Simulation summary

CoNi₂Cu (#123), neutral cobalt-on-copper antisite defect, periodic cell with 32 atoms by r²SCAN -> electronic density of states near the Fermi level (within about 0.4 eV) 0.794 states/eV per atom, electron spin polarization in an energy window around EF -63.79 %, net spin magnetic moment per cell 26.93 Bohr magnetons, maximum local spin moment 2.037 Bohr magnetons
MoRh7 (Fm-3m), neutral Mo vacancy, 32-atom cell by r²SCAN -> mean radial shift ⟨Δr⟩ of the defect's first neighbours (negative if inward) 0.016 Å, displacement d_max of the most displaced host atom 0.016 Å
Sc4Au2HgAl (C2/m) by PBEsol -> average volume per atom 19.5 Å^3/atom
Ti₅In₄, slab cut parallel to the (110) plane, about 7 Å thick, with aluminum in place of the outermost indium by PBEsol -> magnetization M 0.17 μ_B/atom
Pd₃Se₄ (#12) by SG4 -> electronic density of states near the Fermi level (within about 0.4 eV) 0.510 states/eV per atom
AgCu9 (Cmmm), neutral Ag vacancy, 50-atom cell, Cu-rich by HSE06 (remark: doubtful: it includes the strain energy of another functional's geometry) -> E_f 1.06 eV
MgPtPd₄ (#65), (010) facet, 17.4 Å thick film by HISS -> vacuum work function 4.90 eV
SrCaPd₄In₂ (#187), neutral vacancy on the palladium sublattice (11-fold site), periodic cell with 32 atoms by r2SCAN+SOC -> electronic density of states near the Fermi level (within about 0.4 eV) 0.449 states/eV per atom
InAl₃As₂Sb₂ (#156), (112̄0) facet, 4.2 Å thick film by HSE03 -> calculated Eg^dir 2.183 eV
Al5NAs4 (Cm), (010) surface, 7.7 Å film by HSE06 -> calculated energy gap 1.96 eV
Co₃Al₂Si (#123), (110) facet, 7.9 Å thick film by r²SCAN -> average nearest-neighbor distance 2.359 Å, extent of the slab's atomic coordinates along the surface normal 6.126 Å, minimum distance between any two atoms 2.246 Å
B₂Al₈P₂SbAs₇ (#6) by PBEsol -> heat of formation -0.19 eV/atom
BaZn, slab cut parallel to the (110) plane, about 11 Å thick, with calcium in place of the outermost barium by MS-PBEl -> calculated energy gap 0.00 eV
CuCoTiSe₄ (#74) by MGGAC -> electronic density of states near the Fermi level (within about 0.4 eV) 0.265 states/eV per atom
Ti₂Ni (#227), lanthanum-for-titanium substitution (14-fold site), 1 out of 16 by r2SCAN+rVV10 -> substitution energy E_sub 1.94 eV
CoCrAs₂ (#31), (100) facet, 3.5 Å thick film by PBEsol -> magnetization M 0.51 μ_B/atom
Ti₂Co₃Si (#194), zirconium-for-titanium substitution, 1 out of 12 by PBEsol -> electronic density of states near the Fermi level (within about 0.4 eV) 1.053 states/eV per atom
NbMo₇ (#166), scandium-for-niobium substitution, 1 out of 4 by r²SCAN -> substitution energy E_sub 0.43 eV
BaS₃ (#41), (100) facet, 3.4 Å thick film by HISS (remark: doubtful: it includes the strain energy of another functional's geometry) -> surface energy γ 0.30 J/m^2
TiZn (#123), (101) facet, 13.5 Å thick film by PBEsol -> surface energy γ 1.97 J/m^2
Pb₃GeTe₁₂ (#139) by r²SCAN -> heat of formation -0.12 eV/atom
Pt₄Cu (#166), (101̄1) facet, 7.1 Å thick film by PBEsol -> electronic density of states near the Fermi level (within about 0.2 eV) 1.518 states/eV per atom
Bi₂O₂Te (#139), tantalum-for-bismuth substitution, 1 out of 10 by r²SCAN -> substitution energy E_sub -1.08 eV
CdS (Cm), As substituting for S (site 4 of 6), 1 in 24 by r2SCAN+D4 (remark: doubtful: the moment doesn't fit the electron count, so bands are partly filled on this k-mesh) -> calculated widest DOS gap near the Fermi level EF 0.925 eV, calculated HOMO-LUMO gap 0.000 eV; vs observed: undoped CdS (P63mc): band gap 2.58 eV (at 1.3 K)
Sc₆RuSe₂ (#189) by r²SCAN -> calculated energy gap 0.00 eV
Ba3SrCu2As2O2 (Pm) by MACE-MPA-0 (machine-learned potential) -> heat of formation -1.44 eV/atom
Sc₄O (#64), (110) facet, 5.6 Å thick film by r²SCAN -> vacuum work function 2.99 eV
Ti₂CoGa (#123), (110) facet, 3.9 Å thick film by AM05 -> electronic density of states near the Fermi level (within about 0.2 eV) 1.052 states/eV per atom
Mn₂FePdCo₂ (#99) by r2SCAN+rVV10 -> electronic density of states near the Fermi level (within about 0.4 eV) 0.417 states/eV per atom, electron spin polarization in an energy window around EF 5.83 %, maximum local spin moment 3.754 Bohr magnetons
WRuNi₂ (#119), (100) facet, 7.4 Å thick film by PBEsol -> vacuum work function 4.83 eV
Sc₄FeTe (#15), (001) facet, 7.6 Å thick film by r2SCAN+rVV10 (remark: doubtful: it includes the strain energy of another functional's geometry) -> surface energy γ 1.39 J/m^2
ordered Ge₀.₅Sn₀.₅O₂ (#109) by PBEsol -> heat of formation -1.74 eV/atom